crystal & symmetry & case & measured & method & volume [Å³/atom] \\
\hline
Ta5V3W2Ru2 & I4mm & - & - & r2SCAN+SOC & 15.7 \\
Eu2CuZn & R3m & - & - & HSE06+D3(BJ) & 28.7 \\
Zn$_2$SSe & R3m & (0001)-plane biaxial strain: -1% & - & optB88-vdW & 21.8 \\
Sc$_2$HfTe$_4$ & Cmmm & - & - & PBEsol & 26.7 \\
Rh$_4$Sn$_3$Pb$_5$ & P$\bar{4}$3m & +2.4% [110] uniaxial strain & - & AM05 & 22.7 \\
H4NF & P-43m & - & H4NF (P63mc): volume = 10.17 Å³/atom (diffraction) & r2SCAN & 5.8 \\
Co$_4$P$_4$SeS$_3$ & R3 & - & - & r2SCAN & 13.5 \\
Co$_2$HfSi$_2$ & I4/mmm & - & - & PET-OMat-S (machine-learned potential) & 13.4 \\
CrRh2 & P63/mmc & +1% biaxial strain in the (11-20) plane & - & SevenNet-l3i5 (machine-learned potential) & 13.6 \\
ZnGa$_2$Se$_2$ & R$\bar{3}$m & - & - & PBEsol0 & 26.0 \\
Pb8Si7C & R3m & - & - & PET-OMAD-S (machine-learned potential) & 27.9 \\
V2MoO8 & Cmm2 & +2% uniaxial strain along [100] & unstrained V2MoO8 (Cmm2): volume = 13.18 Å³/atom (diffraction) & r2SCAN & 13.2 \\
W$_3$S$_8$O & Cmmm & P = 8 GPa & - & MACE-MPA-0 (machine-learned potential) & 22.8 \\
Cu$_3$AgCl$_4$ & I$\bar{4}$2m & (001)-plane biaxial strain: +1.6% & - & PBEsol & 20.1 \\
cubic niobium-tin & - & +2% [111] uniaxial strain & unstrained Nb3Sn (Pm-3n): volume = 18.64 Å³/atom (diffraction) & PBEsol & 18.2 \\
SnGe & P3m1 & - & - & GFN1-xTB (tight binding) & 28.3 \\